Simulation summary

## ZrTa2SiC4 (P3m1)
HISS results
elastic stiffness constant C33: 281.3 GPa
elastic stiffness constant C44: 55.70 GPa
polycrystalline Poisson's ratio ν (Hill average): 0.342
longitudinal sound velocity vl (polycrystalline): 5.991 km/s
S-wave velocity of the polycrystalline material: 2.939 km/s
Debye temperature derived from elastic moduli: 413.2 K

## potassium gold arsenide K₅AuAs₂ (R3̄m, rhombohedral)
HSE06 results
elastic stiffness constant C33: 50.28 GPa
elastic stiffness constant C44: 4.27 GPa
polycrystalline Poisson's ratio ν (Hill average): 0.317
longitudinal sound velocity vl (polycrystalline): 2.989 km/s
S-wave velocity of the polycrystalline material: 1.547 km/s
Debye temperature derived from elastic moduli: 161.8 K

## PbBiPO6 (P312), on the lattice of BaBiPO6
r2SCAN results
elastic stiffness constant C33: 96.46 GPa
elastic stiffness constant C44: 20.63 GPa
polycrystalline Poisson's ratio ν (Hill average): 0.330
longitudinal sound velocity vl (polycrystalline): 4.238 km/s
S-wave velocity of the polycrystalline material: 2.133 km/s
Debye temperature derived from elastic moduli: 291.2 K

## SiCl₃ (R3̄, rhombohedral)
vdW-DF2 results
elastic stiffness constant C33: 25.95 GPa
elastic stiffness constant C44: 1.97 GPa
polycrystalline Poisson's ratio ν (Hill average): 0.320

## Li₂BrI (P4/mmm, tetragonal)
PBEsol results
elastic stiffness constant C33: 48.80 GPa
elastic stiffness constant C44: 15.80 GPa
polycrystalline Poisson's ratio ν (Hill average): 0.236
longitudinal sound velocity vl (polycrystalline): 3.454 km/s
S-wave velocity of the polycrystalline material: 2.030 km/s
Debye temperature derived from elastic moduli: 235.0 K

## intermetallic Ti₂RuNi₂Al₅ (P4/mmm, tetragonal)
PBEsol results
elastic stiffness constant C33: 170.7 GPa
elastic stiffness constant C44: 120.0 GPa
polycrystalline Poisson's ratio ν (Hill average): 0.280
longitudinal sound velocity vl (polycrystalline): 6.743 km/s
S-wave velocity of the polycrystalline material: 3.730 km/s
Debye temperature derived from elastic moduli: 516.8 K

## monostrontium ruthenate (P6₃mc, hexagonal)
PBEsol results
elastic stiffness constant C33: 299.0 GPa
elastic stiffness constant C44: 2.46 GPa
polycrystalline Poisson's ratio ν (Hill average): 0.363
measured: SrRuO3 (Pnma): Poisson's ratio = 0.343 (polycrystal, 97% dense, ultrasonic pulse-echo)

## zirconium mononitride (P6̄2m, hexagonal)
PBEsol results
elastic stiffness constant C33: 476.8 GPa
elastic stiffness constant C44: 103.0 GPa
polycrystalline Poisson's ratio ν (Hill average): 0.337
measured: ZrN (Fm-3m): Poisson's ratio = 0.25

## yttrium hafnium antimonide YHfSb (P4/nmm, tetragonal)
PBEsol results
elastic stiffness constant C33: 173.2 GPa
elastic stiffness constant C44: 46.09 GPa
polycrystalline Poisson's ratio ν (Hill average): 0.297
longitudinal sound velocity vl (polycrystalline): 4.138 km/s
S-wave velocity of the polycrystalline material: 2.224 km/s
Debye temperature derived from elastic moduli: 255.5 K

## stannous bromide (P3̄m1, trigonal), using the GeBr₂ cell parameters
r2SCAN+rVV10 results
elastic stiffness constant C33: 58.17 GPa
elastic stiffness constant C44: 18.24 GPa
polycrystalline Poisson's ratio ν (Hill average): 0.363

## intermetallic NbPt₆Sn (P4/mmm, tetragonal)
HSE06 results
elastic stiffness constant C33: 328.9 GPa
elastic stiffness constant C44: 71.33 GPa
polycrystalline Poisson's ratio ν (Hill average): 0.349
longitudinal sound velocity vl (polycrystalline): 4.384 km/s
S-wave velocity of the polycrystalline material: 2.108 km/s
Debye temperature derived from elastic moduli: 280.8 K

## strontium magnesium germanide SrMg₄Ge₃ (P4/mmm, tetragonal)
PBEsol results
elastic stiffness constant C33: 99.18 GPa
elastic stiffness constant C44: 39.64 GPa
polycrystalline Poisson's ratio ν (Hill average): 0.207
longitudinal sound velocity vl (polycrystalline): 5.184 km/s
S-wave velocity of the polycrystalline material: 3.151 km/s
Debye temperature derived from elastic moduli: 367.8 K

## cesium rubidium gadolinium telluride CsRb₃Gd₄Te₈ (R3̄m, rhombohedral)
PBEsol results
elastic stiffness constant C33: 49.80 GPa
elastic stiffness constant C44: 19.33 GPa
maximum spin magnetic moment on a single atom: 6.956 μ_B
polycrystalline Poisson's ratio ν (Hill average): 0.260
longitudinal sound velocity vl (polycrystalline): 2.978 km/s
S-wave velocity of the polycrystalline material: 1.697 km/s

## intermetallic PtNi₂Cu₂Al₅ (P4mm, tetragonal)
r2SCAN results
elastic stiffness constant C33: 182.0 GPa
elastic stiffness constant C44: 111.0 GPa
polycrystalline Poisson's ratio ν (Hill average): 0.347
longitudinal sound velocity vl (polycrystalline): 5.619 km/s
S-wave velocity of the polycrystalline material: 2.721 km/s
Debye temperature derived from elastic moduli: 389.8 K

## intermetallic Mo₈Ni (I4/mmm, tetragonal)
PBEsol results
elastic stiffness constant C33: 409.2 GPa
elastic stiffness constant C44: 86.48 GPa
polycrystalline Poisson's ratio ν (Hill average): 0.354
longitudinal sound velocity vl (polycrystalline): 6.106 km/s
S-wave velocity of the polycrystalline material: 2.903 km/s
Debye temperature derived from elastic moduli: 395.4 K

## Cd₂SeTe (P3m1, trigonal)
PBEsol results
elastic stiffness constant C33: 75.19 GPa
elastic stiffness constant C44: 11.78 GPa
polycrystalline Poisson's ratio ν (Hill average): 0.361
longitudinal sound velocity vl (polycrystalline): 3.332 km/s
S-wave velocity of the polycrystalline material: 1.554 km/s
Debye temperature derived from elastic moduli: 165.7 K